Simulation summary

Sc3Pd2In3 (P-62m) / r2SCAN / cell parameter a: 7.432 Å / lattice parameter c: 3.395 Å / crystal density: 7.078 g/cm3 / mean nearest-neighbour distance: 2.841 Å / minimum distance between any two atoms: 2.804 Å
Ba3SrTa2O9 (P-3m1), point defect Ir_{Ta}, substituted fraction x = 1/4 / r2SCAN / cell parameter a: 5.948 Å / lattice parameter c: 7.514 Å / ⟨d_NN⟩ (dopant site, 6-fold coordination): 1.984 Å / relative change in volume per atom: -1.219 %
CaMg4Ir (Pmma), point defect Mn_{Ir}, substituted fraction x = 1/4 / r2SCAN / cell parameter a: 8.710 Å / length of lattice vector b: 4.261 Å / lattice parameter c: 7.613 Å / ⟨d_NN⟩ (dopant site, 9-fold coordination): 2.867 Å / relative change in volume per atom: 2.088 %
skippenite (Bi2Se2Te) (R-3m), C substituting for Se, 1 in 14 / r²SCAN+D3(BJ) / cell parameter a: 4.206 Å / lattice parameter c: 29.63 Å / ⟨d_NN⟩ (dopant site, 3-fold coordination): 2.334 Å / relative change in volume per atom: -2.001 %
AuAg4 (I4/mmm) / r2SCAN / cell parameter a: 2.882 Å / lattice parameter c: 20.83 Å / crystal density: 12.06 g/cm3 / mean nearest-neighbour distance: 2.882 Å / minimum distance between any two atoms: 2.882 Å
YAu8Al2 (C2/m), point defect La_{Y}, substituted fraction x = 1/4 / r2SCAN / cell parameter a: 14.02 Å / length of lattice vector b: 4.236 Å / lattice parameter c: 7.672 Å / ⟨d_NN⟩ (dopant site, 14-fold coordination): 3.269 Å / relative change in volume per atom: 1.188 %
SiN2 (Pa-3) / HSE06 / cell parameter a: 4.419 Å / crystal density: 4.318 g/cm3 / mean nearest-neighbour distance: 1.598 Å / average distance d_avg from Si to the 6 nearest atoms: 1.886 Å; vs measured: a = 4.437 Å
MgLaCuP2 (P3m1), Sb substituting for Mg, 1 in 6 / r2SCAN / cell parameter a: 4.122 Å / lattice parameter c: 7.198 Å / ⟨d_NN⟩ (dopant site, 4-fold coordination): 2.726 Å / relative change in volume per atom: 2.943 %
Cd4GaP7 (P1), close pair / HSE06 / cell parameter a: 7.732 Å / length of lattice vector b: 7.491 Å / lattice parameter c: 9.985 Å / d_min(Ga–Ga): 2.464 Å
wurtzite-stannite Cu2CdGeS4 (Pmn21), Au substituting for Cd, 1 in 4 / r2SCAN / cell parameter a: 7.663 Å / length of lattice vector b: 6.509 Å / lattice parameter c: 6.298 Å / ⟨d_NN⟩ (dopant site, 4-fold coordination): 2.498 Å / relative change in volume per atom: -0.791 %
CrZn6 (I4/mmm), point defect In_{Zn} (site 1 of 2), substituted fraction x = 1/24 / PBEsol / cell parameter a: 5.257 Å / lattice parameter c: 7.514 Å / ⟨d_NN⟩ (dopant site, 10-fold coordination): 2.718 Å / relative change in volume per atom: 1.661 %
Mg2Y3CrS8 (R-3m), point defect Br_{S} (next to 1 Mg and 3 Y), substituted fraction x = 1/16 / r2SCAN / cell parameter a: 7.822 Å / lattice parameter c: 18.66 Å / ⟨d_NN⟩ (dopant site, 4-fold coordination): 2.851 Å / relative change in volume per atom: 1.420 %